Computed values

Formula, Symmetry, System, Theory, Remark, Result, expt.
RuTa2W2, #139, -, vdW-DF3-opt2, -, calculated bandgap 0.0 eV, -
FNZn2, #141, -, DFT-HSE06, -, calculated bandgap 1.6 eV, FNZn2 (phase not stated): band gap = 2.8 eV
Al4CO4, #36, +6.75% shear strain between [010] and [100], DFT-r2SCAN, -, CBM effective mass 0.39 mₑ, -
AlHf2Nb, #63, -2% uniaxial strain along [001], TASK, -, electronic DOS in a window of about ±0.2 eV centered on the Fermi energy 0.697 states/eV per atom, -
Co2Sn, #194, -, LAK, doubtful: it includes the strain energy of another functional's geometry, formation enthalpy 0.4 eV/atom, -
MnGa2, P4/mmm, -, DFT (LDA), -, electronic DOS in a window of about ±0.2 eV centered on the Fermi energy 0.511 states/eV per atom; Fermi velocity averaged over the Fermi surface 3.683 10⁵ m/s; DOS spin polarization near EF -1.95 %; largest single-site spin moment (m_max) 1.474 Bohr magnetons, -
Ni2W, #63, -2% biaxial strain in the (001) plane, DFT-PBEsol, -, volume 12 Å³ per atom, -
Au2CrPd9, #139, I4/mmm order with 67% unlike pairs, DFT-r2SCAN, doubtful, electronic DOS in a window of about ±0.4 eV centered on the Fermi energy 1.235 states/eV per atom; DOS spin polarization near EF 5.71 %; largest single-site spin moment (m_max) 0.204 Bohr magnetons; energy relative to the P4/mmm ordering 124.1 meV per atom, -
SrCaIrAuIn4, P1, +2% biaxial strain in the (001) plane, vdW-DF-C09, -, electronic DOS in a window of about ±0.4 eV centered on the Fermi energy 0.483 states/eV per atom, -
B3Hf2Nb2, #12, "+2% biaxial strain in the (001) plane, other dimensions held", optPBE-vdW, -, electronic DOS in a window of about ±0.2 eV centered on the Fermi energy 0.484 states/eV per atom, -
C28H20N2O2S2, #14, at 0.5 GPa, r²SCAN+D3(BJ), -, unit cell dimension c 17.03 Å; crystal density 1.562 g/cm^3; mean NN distance 1.173 Å; distance from carbon to the closest atom in its first coordination shell 1.079 Å; distance from C to its farthest first-shell neighbor 1.510 Å; volume change -3.324 %, -
CdBAsO5, P3121, -, DFT-r2SCAN, doubtful, hole effective mass mh* harmonically averaged over directions 1.514 mₑ, -
Ti5CrMn6, Immm, at 2.5 GPa, DFT-r2SCAN, -, distance from Mn to its farthest first-shell neighbor 3.049 Å; volume change -1.160 %, -
CoMn2Pt, #65, on the lattice of Mn2CoNi, DFT-PBEsol, -, calculated bandgap 0.0 eV, -
Al6C3N2, #166, -1% uniaxial strain along [1-100], GAM, -, volume 11 Å³ per atom, unstrained Al6C3N2 (R-3m): volume = 11.08 Å³/atom (diffraction)
H6KMnNa, #216, -, TASK, -, CBM effective mass 0.71 mₑ, -
C8H12N4, #2, -2.4% uniaxial strain along [001], PET-OMat-S+D3(BJ) (machine-learned potential), -, volume 9 Å³ per atom, "unstrained C8H12N4 (P-1): volume = 9.86 Å³/atom (183 K, diffraction)"
AgAuCu2In8, #139, -, DFT-HSE06, -, formation enthalpy -0.1 eV/atom, -
Bi2GaSbTe6, #8, -, DFT-HSE06, -, hole effective mass mh* harmonically averaged over directions 0.204 mₑ, -
C14H8S2, #14, -, DFT-r2SCAN, doubtful, hole effective mass mh* harmonically averaged over directions 5.620 mₑ, -
YAuAg, I4mm, -, PBEsol+SOC, -, calculated bandgap 0.0 eV, -
AlAs2Ga2P, #44, "-3% biaxial strain in the (010) plane, other dimensions held", GFN1-xTB (tight binding), -, energy relative to the unstrained structure 20.77 meV per atom; average in-plane stress (tensile positive) -5.235 GPa, -
Hg2MgTe3, #164, -, DFT-HSE06, -, electronic DOS in a window of about ±0.2 eV centered on the Fermi energy 0.421 states/eV per atom, -
NbVMo4, P21/m, +1.2% biaxial strain in the (001) plane, DFT-HSE06, -, electronic DOS in a window of about ±0.4 eV centered on the Fermi energy 0.446 states/eV per atom; energy relative to the unstrained structure 5.295 meV per atom; average in-plane stress (tensile positive) 4.643 GPa, -
Co2GdGe2, #139, +3% shear strain between [001] and [100], DFT-r2SCAN, doubtful, electronic DOS in a window of about ±0.4 eV centered on the Fermi energy 0.498 states/eV per atom; energy relative to the unstrained structure -2.315 meV per atom; shear stress component 2.907 GPa, -
Pb3S4, #55, -, DFT-r2SCAN, -, volume 27 Å³ per atom, -
GaSeTeTl, #160, -, vdW-DF2, -, volume 36 Å³ per atom, -
Rb2CuRhF6, Fm-3m, -, DFT-r2SCAN, -, CBM effective mass 1.34 mₑ, -
Ba2IrSe6Sr, #225, -, PET-OMat-S (machine-learned potential), -, formation enthalpy -1.0 eV/atom, -
hcp Ar, P63/mmc, -, r²SCAN+D3(BJ), -, CBM effective mass 0.57 mₑ, "Ar (solid, Fm-3m): electron mass = 0.45 m_e (from Wannier series of methyl iodide impurity, impurity absorption spectra)"
C12H18Cd2Cl4N6Se2, #2, -, rVV10, -, lowest ω_opt(Γ) (< 0 if imaginary) 38.94 cm-1, -
Al2AsB2P3, #156, -, DFT-PBEsol, -, c33 292.9 GPa; c44 39.05 GPa; Poisson's ratio νH in the Hill approximation 0.275; empirical-model Hv 8.133 GPa; polycrystalline longitudinal sound velocity 7.462 km s⁻¹; S-wave velocity of the polycrystalline material 4.157 km s⁻¹, -